DFT results

In the lab, WS2 (P63/mmc) shows a thermal conductivity of 2.9 W/(m K) (along c, 295 K, frequency-domain thermoreflectance). At the rev-vdW-DF2 level, 3R-WS₂ (R3m, #160) (remark: doubtful: two programs disagree under rev-vdW-DF2) shows a phonon thermal conductivity along the c-axis at room temperature of 3.265 W/(m K).